Simulation summary

We ran BEEF-vdW on Al at the vanadium position (Al$_{\mathrm{V}}$) in 1T-VS$_2$ [No. 164] (x_Al = 25%) (remark: doubtful: it relaxed to a cell whose proportions differ from the given one's by over 8%) and found that its N(E) within ~0.4 eV of E$_F$ is 0.559 states/eV per atom, its spin polarization P close to the Fermi level is 58.17 %, its net magnetic moment of the simulation cell (spin only) is 2.053 Bohr magnetons and its largest atomic spin magnetic moment is 0.809 Bohr magnetons. We ran vdW-DF3-opt1 on a neutral Ta-on-Ti antisite in Hf2TiTaN [P4/mmm] (30-atom cell) and found that its N(E) within ~0.4 eV of E$_F$ is 0.745 states/eV per atom. When ordered InP$_{0.625}$Sb$_{0.375}$ [No. 8] is calculated with AM05, the calculated HOMO-LUMO energy gap ΔE$_{HL}$ is 0.000 eV. We ran HSE06 on Ga at the Zn position (Ga$_{\mathrm{Zn}}$) (site 2 of 2) in MgSnZn$_2$O$_4$ [No. 8] (1 in every 8 substituted) (remark: doubtful: it includes the strain energy of another functional's geometry) and found that its ΔE$_{sub}$ is -0.70 eV. We ran r²SCAN on a neutral Ni vacancy (next to 8 Ni and 4 Sb) in Ni6InSb [P4/mmm] (32-atom cell, from the pure elements) and found that its energy of formation is 0.75 eV. We ran mBEEF on the (101) surface of PtTe [P42/mmc] (3.4 Å film) and found that its calculated band-gap energy is 0.00 eV. In the lab, bulk PtTe (R-3m) shows a band gap of 0 eV (a metal, no gap). We ran PBEsol on Ac$_2$PH$_2$Br [No. 164] and found that its calculated max. energy gap near E$_F$ is 1.320 eV and its calculated HOMO-LUMO energy gap ΔE$_{HL}$ is 1.320 eV. We ran rev-vdW-DF2 on In substituting for Mo in TiMoS2Te2 [P-6m2] (1 in 4) and found that its lattice constant a is 3.406 Å, its c is 13.39 Å, its average distance from the impurity site to the 6 nearest atoms is 2.976 Å and its change in cell volume per atom is 4.127 %. When the (010) surface of HgIn$_2$PbCl$_4$ [No. 12] (film thickness 10.8 Å) is calculated with GAM, the ionization energy is 5.05 eV. When the (101) surface of Pd$_2$Ge [No. 139] (film thickness 13.3 Å) is calculated with sX-LDA, the N(E) within ~0.2 eV of E$_F$ is 0.286 states/eV per atom. When the (100) surface of ZrCuSi$_2$ [No. 129] (film thickness 5.5 Å) is calculated with MACE-MPA-0 (machine-learned potential), the surface formation energy is 1.83 J/m^2. When Ge at the Sb position (Ge$_{\mathrm{Sb}}$) in ordered Na$_2$AgP$_{0.5}$Sb$_{0.5}$ [No. 38] (1 in every 4 substituted) is calculated with AM05, the net magnetic moment of the simulation cell (spin only) is 0.923 Bohr magnetons and the largest atomic spin magnetic moment is 0.176 Bohr magnetons. We ran r²SCAN on Bi at the Ag position (Bi$_{\mathrm{Ag}}$) in chalcopyrite AgGaS$_2$ [No. 122] (x_Bi = 12.5%) (remark: doubtful: the result may have an error that comes from the set-up or the analysis) and found that its average distance from the impurity site to the 4 nearest atoms is 2.783 Å. When the (110) surface of CoPtSi [No. 216] (film thickness 3.9 Å) is calculated with PBEsol, the surface formation energy is 2.16 J/m^2. When Cd substituting for Na in NaBTiO4 [I-4] (1 in 5) is calculated with r²SCAN, the net magnetic moment of the simulation cell (spin only) is 1 Bohr magnetons and the largest atomic spin magnetic moment is 0.295 Bohr magnetons. When Fe$_8$Zn [No. 139] is calculated with PET-OMat-S (machine-learned potential), the lowest Γ-point phonon frequency excluding acoustic modes (imaginary reported as negative) is 101.5 cm^-1.